DFT results

## Nb5Ru in P4/mmm
PBEsol results
c33: 326.0 GPa
c44: 50.01 GPa
isotropic Poisson ratio (VRH): 0.375
longitudinal acoustic velocity (polycrystalline average): 5.510 km s⁻¹
transverse sound velocity v_t of the polycrystalline aggregate: 2.467 km s⁻¹
Debye characteristic temperature from elastic data: 323.6 K

## orthorhombic GaIn4N5 in Imm2, orthorhombic
AM05 results
computed E_gap: 0.00 eV
lab value: Ga0.2In0.8N (alloy, P63mc): band gap = 0.98 eV (film, 10 K, photoluminescence)

## Sc2HfNbGe2 in P-4m2
HSE06 results
remark: without LO-TO splitting
maximum zone-center phonon frequency (no LO-TO splitting): 254 cm-1

## orthorhombic YHfZr2 in Cmmm, orthorhombic
PBEsol results
isotropic Poisson ratio (VRH): 0.308
longitudinal acoustic velocity (polycrystalline average): 4.030 km s⁻¹
transverse sound velocity v_t of the polycrystalline aggregate: 2.122 km s⁻¹
Debye characteristic temperature from elastic data: 246.4 K

## orthorhombic lanthanum lutetium oxide in Pnma, orthorhombic, +2% equibiaxial strain in (001)
PBEsol results
remark: without LO-TO splitting
maximum zone-center phonon frequency (no LO-TO splitting): 605 cm-1

## hexagonal Hf4InGaN2 in P-6m2, hexagonal
r2SCAN+D3(BJ) results
volume: 15.9 Å^3/atom

## CsZn4BiAs2 in P4/mmm, at 0.5 GPa
HSE06 results
lowest optical-branch frequency at the BZ center (negative for an imaginary mode): -40.29 cm-1

## rhombohedral Pb5Se4Te in R-3m, rhombohedral, P = 8 GPa
HSE06 results
volume: 26.8 Å^3/atom

## rhombohedral YLiSTe in R-3m, rhombohedral
HSE12 results
lowest optical-branch frequency at the BZ center (negative for an imaginary mode): 60.39 cm-1

## Cs2LiAlCl6 in Fm-3m, at 1 GPa
r²SCAN results
lattice parameter along the a axis: 9.976 angstrom
ρ: 3.429 g/cm3
⟨d_NN⟩: 2.613 angstrom

## orthorhombic tungsten diboride in Pmmn, orthorhombic
r2SCAN+SOC results
density of states within about 0.2 eV of the Fermi energy: 0.140 states/eV per atom

## orthorhombic AuRhF4 in Cmmm, orthorhombic
r2SCAN+D3(BJ)-ATM results
volume: 15.3 Å^3/atom

## orthorhombic MgCd2S3 in Immm, orthorhombic, shear strain of +3% between the [010] and [001] directions
HSE06 results
computed minimum direct band gap: 1.701 eV

## hexagonal Ta4ZnGeC2 in P-6m2, hexagonal
r²SCAN results
density of states within about 0.2 eV of the Fermi energy: 0.389 states/eV per atom

## orthorhombic Hf2IrSi2 in Immm, orthorhombic
SevenNet-0 (machine-learned potential) results
VRH shear modulus G: 45.82 GPa
modulus of elasticity (Hill average): 126.7 GPa
isotropic Poisson ratio (VRH): 0.383
longitudinal acoustic velocity (polycrystalline average): 4.460 km s⁻¹
transverse sound velocity v_t of the polycrystalline aggregate: 1.945 km s⁻¹
Debye characteristic temperature from elastic data: 256.3 K

## tetragonal Sc2HfNbO in P4/mmm, tetragonal
r²SCAN results
density of states within about 0.2 eV of the Fermi energy: 0.750 states/eV per atom

## tetragonal La2Cu2GeSi in P4mm, tetragonal, cell parameters taken from La2Ru2GeSi
r²SCAN results
⟨d_NN⟩: 2.706 angstrom
mean bond length between the Cu site and its 4 nearest neighbours: 2.564 angstrom

## Ba3In2As3P in C2, at 2 GPa
PBEsol results
volume: 29.5 Å^3/atom

## dreyerite (bismuth orthovanadate), +0.8% equibiaxial strain in (001)
LDA results
computed E_gap: 2.53 eV

## tetragonal Y2CoPtC in P4/mmm, tetragonal
HSE06 results
density of states within about 0.4 eV of the Fermi energy: 0.349 states/eV per atom

## tetragonal CaCuMgSi2 in I-4m2, tetragonal
HSE06 results
remark: without LO-TO splitting
maximum zone-center phonon frequency (no LO-TO splitting): 453 cm-1

## cubic ScTiW4 in F-43m, cubic
r²SCAN results
density of states within about 0.2 eV of the Fermi energy: 0.711 states/eV per atom
unscreened plasma energy averaged over polarisation directions: 4.054 eV
orientation-averaged ρλ product: 15.22 10⁻¹⁶ Ω m²

## rhombohedral AgScSe2 in R-3m, rhombohedral
HSE06 results
ρ: 4.833 g/cm3
⟨d_NN⟩: 2.532 angstrom
lattice parameter along the a axis: 3.967 angstrom
lattice constant c: 23.51 angstrom
mean bond length between the Sc site and its 6 nearest neighbours: 2.708 angstrom
lab value: AgScSe2 (orthorhombic, AgErSe2 type, P212121): density = 5.33 g/cm³ (X-ray density)

## rhombohedral Lu2FeZnO6 in R-3, rhombohedral
HSE06 results
volume: 10.8 Å^3/atom